First-principles data

formula; symmetry; system; experiment; theory; remark; result
Si; P43212; -; Si (phase not stated): smallest direct gap = 3.4 eV (4.2 K, at the Γ point); LC-ωPBE; -; "calculated E_g (direct) 6.321 eV; optical transition energy (median) 8.116 eV"
KCN5O2; Cc; -1.5% biaxial strain in the (001) plane, other dimensions held; -; HSE06; -; "calculated E_g (direct) 4.335 eV; E(ε) − E(0) 1.045 meV per atom; mean biaxial stress (tension positive) -0.573 GPa"
CH4N2Se; P21212; -; -; LDA; -; calculated E_g (direct) 3.100 eV
CTe14; R-3m; -; -; r²SCAN+rVV10+SOC; -; calculated E_g (direct) 0.745 eV
PbGa2Te4; Cccm; -; -; HSE06@PBE; -; calculated E_g (direct) 1.382 eV
Ga2Te5; I4/m; +3% uniaxial strain along [100], other dimensions held; Ga2Te5 (I4/m): smallest direct gap = 1.36 eV (film, optical absorption corrected for scattering); evGW0@r²SCAN; -; calculated E_g (direct) 1.975 eV
Ga3Al2P3As2; R3m; on the lattice of In3Al2P3As2; -; r2SCAN; -; calculated E_g (direct) 0.860 eV
Cs3NbO4; Imm2; -; -; HSE06; -; calculated E_g (direct) 4.775 eV
C8H12N4; P-1; at 1 GPa; -; HSE06+D3(BJ); -; calculated E_g (direct) 4.883 eV
Cd4Zn2S3Te3; Cm; +1% biaxial strain in the (001) plane; -; GW (G0W0 from r²SCAN); -; calculated E_g (direct) 1.157 eV
C34H22S4; C2/m; at 1 GPa; -; DD-PBE0; doubtful: the k-mesh, or the interpolation on it, may be too coarse; calculated E_g (direct) 1.504 eV
Cs3RbLi2BiAs; P3m1; -; -; HSE06; doubtful: it relaxed to a cell whose proportions differ from the given one's by over 8%; calculated E_g (direct) 0.187 eV
Sr3Sc2O6; I4/mmm; -; -; RS-DDH; -; calculated E_g (direct) 4.749 eV
Pb3Si3N8; P-6; +0.8% biaxial strain in the (0001) plane; -; PBEsol0; -; calculated E_g (direct) 1.871 eV
gamma-MgH2; -; +1.6% uniaxial strain along [010], other dimensions held; -; PBE0; -; calculated E_g (direct) 5.704 eV
RaAs2O6; P-31m; +1.6% uniaxial strain along [1-100]; -; TPSS; -; calculated E_g (direct) 3.908 eV
SnS2; P21/c; -; SnS2 (CdI2 type, P-3m1): smallest direct gap = 2.88 eV (single crystal, forbidden direct transitions, optical absorption); LDA; -; calculated E_g (direct) 1.773 eV
ordered In0.8Ga0.2N; I-4; -; In0.8Ga0.2N (alloy, P63mc): band gap = 0.98 eV (film, 10 K, photoluminescence); HSE06; -; calculated E_g (direct) 0.893 eV
Mo3Se4Te2; P-6m2; -; -; LDA; -; calculated E_g (direct) 0.703 eV
CuZnAs; P63mc; -; -; HSE06; doubtful; calculated E_g (direct) 0.304 eV
K2TeBrCl5; I4mm; +1.2% uniaxial strain along [100]; -; GW (G0W0 from r²SCAN); -; calculated E_g (direct) 4.319 eV
C2H4FNS; P-1; at 2 GPa; -; HSE06+D3; -; calculated E_g (direct) 4.114 eV
orthorhombic SnSe; Pnma; +1.5% uniaxial strain along [001]; unstrained SnSe (orthorhombic (GeS-type, Pnma)): smallest direct gap = 1.07 eV (single crystal, 20 K, photoreflectance); HSE06; -; calculated E_g (direct) 1.440 eV
BeTe; F-43m; +1.6% biaxial strain in the (111) plane; unstrained BeTe (F-43m): smallest direct gap = 4.2 eV; B3PW91; -; calculated E_g (direct) 4.686 eV
Mg2AgH5; Cmcm; -; -; PBEsol; -; calculated E_g (direct) 0.526 eV
6H-Ba4Ta2O9; P63/m; at 4 GPa; -; LC-ωPBE; -; calculated E_g (direct) 11.25 eV
cubic antiperovskite Ca3GeO; Pm-3m; -; Ca3GeO (Imma): band gap = 0.8 eV (powder, diffuse reflectance); HSE06; -; "calculated E_g (direct) 0.528 eV; optical transition energy (median) 3.173 eV"
Ge6SnSSe6; R3m; -; -; PBEsol; doubtful: the gap is so narrow that the bands may be crossed or inverted; calculated E_g (direct) 0.370 eV
pyrochlore Sc2Ge2O7; -; on the lattice of Sc2Ti2O7; -; PBEsol; -; calculated E_g (direct) 3.674 eV
InGa5P2As4; Pm; -; -; PBEsol; -; calculated E_g (direct) 0.459 eV
C8H6Cl4; P-1; -; -; r²SCAN+D4; -; calculated E_g (direct) 3.552 eV
C12H12Se4; C2/m; at 4.5 GPa; -; r²SCAN+D4; -; calculated E_g (direct) 1.502 eV